DFT results

formula & space group & system & experiment & method & remark & result \\
\hline
16-formula-unit anatase TiO2 supercell with 1 S substituted for O & - & stress-free, space group Pm, the ideal anatase cell's axes a ≤ b & - & LDA & not checked against measurements; functionals give different space groups & lattice constant a 3.746 Å; lattice constant b 3.774 Å; lattice constant c 9.522 Å; volume per formula unit 33.65 Å³; largest deviation of a cell angle from 90° 0.4 degrees \\
ZnO in the flat-layer P6_3/mmc-type hexagonal structure (planarity imposed), with Li on 8.33% and Al on 8.33% of cation sites & - & stress-free, one quasi-random Zn40Li4Al4O48 cell & - & r²SCAN & not checked against measurements & lattice constant a 3.398 Å; lattice constant c 4.407 Å \\
polar o-Hf0.5Zr0.5O2 with 6.25% of the cations replaced by K and 4.69% of the O sites left vacant as compensation & - & stress-free, one quasi-random Hf15Zr15K2O61 cell & - & GGA-PBEsol & not checked against measurements; a more distorted form of the stress-free polar phase is lower & lattice constant a 5.261 Å; lattice constant b 5.022 Å; lattice constant c 5.113 Å \\
(100)-oriented TiO2/SnO2 superlattice in the rutile structure & - & 7 and 1 cation planes in turn, stress-free, space group P2/m, the ideal rutile cell's axes & - & r2SCAN+rVV10 & not checked against measurements; the rutile cell can't hold a distortion that may lower it & lattice constant a 4.610 Å; lattice constant b 4.603 Å; lattice constant c 2.981 Å; volume per formula unit 31.63 Å³ \\
layered hexagonal (held flat) AlN with Zn on 16.7% of the cation sites and Zr on 16.7% of the cation sites & - & clamped to the wurtzite phase's (0001) plane at -3% biaxial strain, one quasi-random Al32Zn8Zr8N48 cell & - & GGA-PBEsol & not checked against measurements & lattice constant a 3.128 Å; lattice constant c 4.979 Å \\
zirconium(III) nitride & Fm-3m & under a constant hydrostatic pressure of 4 GPa & ZrN (Fm-3m) at ambient pressure: a = 4.578 Å & GGA-PBEsol & - & lattice constant a 4.531 Å \\
AlN in the flat-layer P6_3/mmc-type hexagonal structure (planarity imposed), with Sr on 4.17% and Ge on 4.17% of cation sites & - & stress-free, one quasi-random Al44Sr2Ge2N48 cell & - & GGA-PBEsol & not checked against measurements & lattice constant a 3.339 Å; lattice constant c 4.226 Å \\
In+Y co-substituted AlN in the zinc blende structure (cation site fractions: In 16.7%, Y 16.7%) & - & stress-free, one quasi-random Al32In8Y8N48 cell & - & r²SCAN & not checked against measurements & lattice constant a 4.615 Å \\
perovskite BaZrO3 with 1 Ga for Zr and 1 Ta for Zr in 8 formula units & - & lowest arrangement found, stress-free, space group P4/m, pseudocubic axes a ≤ b ≤ c & - & GGA-PBEsol & not checked against measurements & lattice constant a 4.137 Å; lattice constant b 4.137 Å; lattice constant c 4.150 Å; volume per formula unit 71.03 Å³; mean bond angle at the anions that join octahedra 175.3 degrees \\
anatase TiO2 co-doped with 2 La and 1 W on Ti sites per 16 formula units & - & lowest arrangement found, stress-free, space group P1, the ideal anatase cell's axes a ≤ b & - & r2SCAN+rVV10 & not checked against measurements & lattice constant a 3.767 Å; lattice constant b 3.849 Å; lattice constant c 10.338 Å; volume per formula unit 37.47 Å³; largest deviation of a cell angle from 90° 0.7 degrees \\
layered hexagonal (held flat) Al0.75Sc0.25N with Hf on 2.08% of the cation sites and C on 2.08% of the anion sites & - & stress-free, one quasi-random Al35Sc12HfCN47 cell & - & r²SCAN & not checked against measurements & lattice constant a 3.409 Å; lattice constant c 4.280 Å \\
B+Gd co-substituted AlN in the zinc blende structure (cation site fractions: B 8.33%, Gd 8.33%) & - & stress-free, one quasi-random Al40B4Gd4N48 cell & - & GGA-PBEsol & not checked against measurements & lattice constant a 4.391 Å \\